Formula	Symmetry	measured	Method	Volume [Å³/atom]
Ta3Ni2Al4	C222	-	LDA	14.7
PbNa₄CTe	R3m	-	PBE	33.0
NaBS₂	R3m	NaBS2 (R-3c): volume 20.65 Å³/atom (diffraction)	PET-OMat-S (machine-learned potential)	18.0
Sn₂CGe	P4̄m2	-	PET-OMat-S (machine-learned potential)	22.6